First-principles data

* WZr2Ge6 (No. 21): TM (remark: doubtful: the cell isn't fully relaxed) volume 16.5 Å³ per atom
* ZnTe (No. 194): AM05 volume 22.9 Å³ per atom [experimental value: ZnTe (F-43m): volume = 28.22 Å³/atom (diffraction)]
* Ba2Pd2SeS3 (Ima2): r²SCAN volume 26.6 Å³ per atom
* AlCo4Nb (No. 216): PET-OMat-S (machine-learned potential) volume 12.2 Å³ per atom
* Ir7Ni3 (C2/m), +1.5% biaxial strain in the (001) plane: SevenNet-0 (machine-learned potential) volume 13.7 Å³ per atom
* Cd4Mg3S2Se5 (R3m), +2.4% biaxial strain in the (11-20) plane: vdW-DF3-opt1 volume 21.6 Å³ per atom
* MnFe (P-6m2), P-6m2 order with 56% unlike pairs: MACE-MPA-0 (machine-learned potential) volume 11.1 Å³ per atom
* RhV3Ta2 (No. 166): GGA-PBEsol volume 14.7 Å³ per atom
* ZnCu2O4 (No. 88), +2.4% equibiaxial strain in (001): PET-MAD-S 1.6 (machine-learned potential) volume 10.0 Å³ per atom
* CSi4 (No. 44), +4.5% equibiaxial strain in (001): GGA-PBEsol volume 16.2 Å³ per atom
* SnPb5Se6 (No. 164): r²SCAN volume 29.1 Å³ per atom
* Ru6FeW (No. 123): PET-OMat-S (machine-learned potential) (remark: not the ground state) volume 13.8 Å³ per atom
* Zn2MgSSe2 (No. 156): GGA-PBEsol volume 18.1 Å³ per atom
* V3ZnN2 (P63/mmc): GGA-PBEsol volume 10.3 Å³ per atom
* NiNbTiSi3 (No. 38): r²SCAN volume 14.0 Å³ per atom
* ordered Ge0.8Sn0.2O (No. 79): GGA-PBEsol volume 14.2 Å³ per atom